Crystal; Space group; System; expt.; Method; Remark; Result
Pb₂AlTaO₆; P4/mmm; shear strain of +4.5% between the [001] and [110] directions; -; GGA-PBEsol; doubtful: the differences between the cells may be largely numerical noise or rounding; average electron effective mass 0.41 m_e
Au₂CuSn₃; Cm; (010)-plane biaxial strain: -3%, cell clamped out of plane; -; GGA-PBEsol; -; "energy relative to the unstrained structure 27.04 meV/atom; avg. in-plane stress (+ = tension) -7.320 GPa"
Fe2Mo; P63/mmc; -; -; GGA-PBE; doubtful; magnetic moment 0.38 μB per atom
LaScO₃; P3m1; -; LaScO3 (Pnma): volume = 13.31 Å³/atom (diffraction); SevenNet-0 (machine-learned potential); -; volume 14.3 A^3/atom
Ba₄EuAl₂Si₇; C2/m; -; -; PBE+U; -; "a-axis lattice constant 8.423 angstrom; cell parameter along the b axis 10.24 angstrom; cell length c 18.14 angstrom; angle between the a and c axes of the conventional cell 103.3 degrees"
Re4STe7; P3m1; -; -; MS2; doubtful: it includes the strain energy of another functional's geometry; ΔHf 0.16 eV atom⁻¹
Ga₂Pt; P4/mmm; -; -; DFT-LDA; -; "electronic DOS in a window of about ±0.2 eV centered on the Fermi energy 0.498 states/eV per atom; average vF 7.221 10⁵ m/s"
Ga₇PSb₆; R3m; -; -; PET-OMat-S (machine-learned potential); -; "G_Hill 29.08 GPa; Young's modulus E in the Hill approximation 72.18 GPa; elastic stiffness constant C11 89.60 GPa; elastic stiffness constant C12 27.52 GPa; elastic stiffness constant C13 21.41 GPa; elastic stiffness constant C33 98.59 GPa"
HfVO4; R-3m; -; -; HSE03; -; theoretical electronic band gap 0.00 eV
CsCl-type RbBr; -; -; RbBr (Fm-3m): volume = 40.65 Å³/atom (diffraction); TPSS; -; volume 37.0 A^3/atom
HfSn; P2₁3; -; -; DFT-LDA; -; electronic DOS in a window of about ±0.2 eV centered on the Fermi energy 0.846 states/eV per atom
TiGeO4; P-421m; -; -; AM05; -; average electron effective mass 1.30 m_e
NaEuCd2; P4/mmm; on the lattice of NaEuTl2; -; GGA-PBE; -; magnetic moment 1.81 μB per atom
Sr₃HfRuO₇; I4mm; +1.6% biaxial strain parallel to (001); -; GGA-PBE; -; "a-axis lattice constant 4.117 angstrom; cell length c 20.59 angstrom; density ρ 6.227 g/cm^3; mean nearest-neighbor separation 2.166 angstrom; minimum first-shell coordination distance d_min of Sr 2.414 angstrom; distance from Sr to its farthest first-shell neighbor 2.948 angstrom"
MoP; P63/mmc; +1% biaxial strain in the (0001) plane; -; GGA-PBEsol; -; "DOS(EF) 0.428 states/eV per atom; average vF 5.980 10⁵ m/s; energy relative to the unstrained structure 3.299 meV/atom; avg. in-plane stress (+ = tension) 3.623 GPa"
BaFeCrF₇; C2/c; -; -; PBE+U; -; "a-axis lattice constant 9.604 angstrom; cell parameter along the b axis 9.637 angstrom; cell length c 7.547 angstrom; angle between the a and c axes of the conventional cell 124.8 degrees"
Pb₃S₂Se; P-3m1; -; -; AM05; -; volume 27.3 A^3/atom
KEuHfCrO₆; F-43m; -; -; PBE+U; -; largest single-site spin moment (m_max) 6.569 μ_B
SiTi; I-4m2; -; SiTi (Pnma): formation enthalpy = -145 kJ/mol, or -0.752 eV/atom (direct reaction calorimetry); PET-MAD-S 1.6 (machine-learned potential); -; ΔHf -0.20 eV atom⁻¹
Cr₆CdGe; Pm-3; +0.8% biaxial strain parallel to (001); -; GGA-PBEsol; -; volume 12.5 A^3/atom
Pd3Bi2S2; R-3m; +3.6% shear strain between [0001] and [1-100]; -; GGA-PBEsol; -; "mean nearest-neighbor separation 2.478 angstrom; minimum first-shell coordination distance d_min of Bi 2.785 angstrom; distance from Bi to its farthest first-shell neighbor 3.026 angstrom"
ScGaS₃; P3m1; under 1.5 GPa; -; GW (G0W0 from PBEsol); -; theoretical lowest direct band-gap energy E_dir 2.501 eV
ordered Cd₀.₂₅Zn₀.₇₅O; C2/m; -; -; DFT-LDA; without LO-TO splitting; highest-frequency Γ mode without LO–TO splitting 519 1/cm
Ta2O5; Cmmm; -1.6% biaxial strain in the (001) plane; -; SCAN; -; hole eff. mass (directional harmonic avg.) 2.077 m_e
half-Heusler ScPtSb; F-43m; -; -; GGA-PBE; -; hole eff. mass (directional harmonic avg.) 0.196 m_e
HInO₂; Pmn2₁; (001)-plane biaxial strain: -3.6%, cell clamped out of plane; -; GGA-PBE; doubtful; hole eff. mass (directional harmonic avg.) 1.508 m_e
ordered Ge₀.₇₅Si₀.₂₅O₂; Immm; uniaxial [100] strain of -1.2%; -; DFT-LDA; -; average electron effective mass 0.32 m_e
MgVPCl; P4/mmm; -2.25% biaxial strain in the (001) plane; -; SevenNet-l3i5 (machine-learned potential); doubtful: it relaxed to a cell whose proportions differ from the given one's by over 8%; volume 18.2 A^3/atom
SbNbF8; C2/m; -; -; PBE+D3(BJ); -; volume 15.0 A^3/atom
Ca₄AsBiO; I4mm; -; -; DFT-LDA; without LO-TO splitting; highest-frequency Γ mode without LO–TO splitting 399 1/cm
ReNiP; P-62m; -; -; GGA-PBE; -; ΔHf -0.28 eV atom⁻¹
Ti₃NbN₄; Pm-3m; -; -; GGA-PBEsol; -; lowest optical phonon frequency at Γ (imaginary shown as negative) 198.2 1/cm